We ran PBE+D3(BJ) on TlGaSe2 (P-6m2, hexagonal) and found that its cell parameter a is 3.954 Å and its c lattice constant is 16.32 Å.
We ran rev-vdW-DF2 on a sheet of CoPI (Pca21) (1 layer) and found that its thickness between the outermost atoms is 5.702 Å.
We ran HSE06@PBE on a (11-20) slab of wurtzite GaSb (P63mc, hexagonal) (10.8 Å film) and found that its ionization potential (IP) is 4.9 eV. In the lab, GaSb (F-43m) shows an ionisation energy of 4.76 eV.
We ran DFT-PBE on Pb8TeSSe6 (P2/m) (remark: doubtful) and found that its hole effective mass (harmonic mean over directions) is 0.121 m₀.
We ran SevenNet-0 (machine-learned potential) on the neutral point defect Al_{Sb} (site 3 of 3) in ordered Ga0.8Al0.2As0.4Sb0.6 (R3m, rhombohedral) (30-atom cell, from the pure elements) and found that its defect formation enthalpy ΔHf is 0.9 eV.
We ran HSE06@PBE on wurtzite GaAs (P63mc) and found that its calculated minimum vertical band gap is 0.749 eV. As measured, GaAs (zincblende, F-43m) has a band gap of 1.42 eV (297 K, earlier measurement quoted from literature).
When a sheet of SnSSe is calculated with DFT-PBE, the hole effective mass (harmonic mean over directions) is 0.368 m₀ and the average in-plane Young's modulus of the sheet is 59.63 N/m.
When the point defect Sb_{Zr} (site 1 of 2) in HfZr2S2Se2Te2 (C2, monoclinic) (1 in 6) is calculated with PET-OMAD-S (machine-learned potential) (remark: doubtful: it includes the strain energy of another functional's geometry), the ΔE_sub is 3.5 eV.
When a (010) slab of Hf2NiCu (Amm2, orthorhombic) (4.8 Å film) is calculated with DFT-PBEsol, the N(E) within ~0.2 eV of EF is 0.946 states/eV per atom.
We ran DFT-PBEsol on B substituting for Si (next to 4 Si) in Si4Ge3Sn (P3m1) (1 in 16) and found that its ΔE_sub is 0.8 eV.
When a (010) slab of LaYO3 (P21/m, monoclinic) (5.6 Å film) is calculated with SevenNet-0 (machine-learned potential), the E_surf is 1.1 J/m2.
We ran DFT-PBEsol on Co2Pd (I4/mmm, tetragonal) and found that its N(E) within ~0.4 eV of EF is 1.025 states/eV per atom, its spin polarization near the Fermi level is -66.29 % and its highest spin moment of any atom is 1.846 μ_B.
We ran rev-vdW-DF2 on SnSb2Te4 (R-3m, rhombohedral) (remark: doubtful: the gap is so narrow that the bands may be crossed or inverted) and found that its calculated minimum vertical band gap is 0.082 eV.
We ran DFT (r2SCAN) on a neutral Ti vacancy (site 1 of 7) in HfTi7Si8 (Pm) (32-atom cell) and found that its mean outward relaxation of the nearest neighbours around the defect is -0.058 Å and its maximum host-atom displacement is 0.111 Å.
We ran DFT-PBEsol on ordered Hf0.5Ti0.5O2 (Pmn21, orthorhombic) and found that its cell parameter a is 3.882 Å, its length of lattice vector b is 6.207 Å and its c lattice constant is 9.225 Å.
We ran DFT-PBEsol on the neutral point defect Va_{C} in HfZr2CN2 (P3m1, trigonal) (24-atom cell) and found that its N(E) within ~0.4 eV of EF is 0.295 states/eV per atom.
When CoNi3B2 (Fmm2, orthorhombic) is calculated with DFT-PBEsol, the N(E) within ~0.2 eV of EF is 0.730 states/eV per atom, the spin polarization near the Fermi level is -15.83 % and the highest spin moment of any atom is 0.671 μ_B.
We ran SevenNet-0 (machine-learned potential) on Pb substituting for Bi in NdBi2O4Br (P4/mmm) (1 in 8) and found that its ΔE_sub is 0.7 eV.
When a (110) slab of ordered Hf0.5Ti0.5NiSn (Pmn21, orthorhombic) (11.5 Å film) is calculated with DFT (r2SCAN), the EA is 4.1 eV.
We ran PET-OMat-S (machine-learned potential) on a (11-20) slab of TiSiC2 (P3m1, trigonal) (9.7 Å film) and found that its E_surf is 1.7 J/m2.
We ran PET-OMat-S (machine-learned potential) on the neutral point defect Va_{Se} (next to 4 Zn) in CdZn5S4Se2 (P3m1, trigonal) (36-atom cell, from the pure elements) and found that its defect formation enthalpy ΔHf is 3.4 eV.
When the neutral point defect Va_{Co} (site 2 of 2) in TaMoCo6 (P-6m2, hexagonal) (24-atom cell, from the pure elements) is calculated with DFT-PBEsol, the defect formation enthalpy ΔHf is 2.2 eV.
When VCrMo2N4 (P-3m1, trigonal) is calculated with DFT-PBE (remark: doubtful), the N(E) within ~0.2 eV of EF is 0.600 states/eV per atom.
When the (11-20) surface of K4ZnP2 (R-3m) (8.5 Å film) is calculated with PBE+D3, the ionization potential (IP) is 2.8 eV.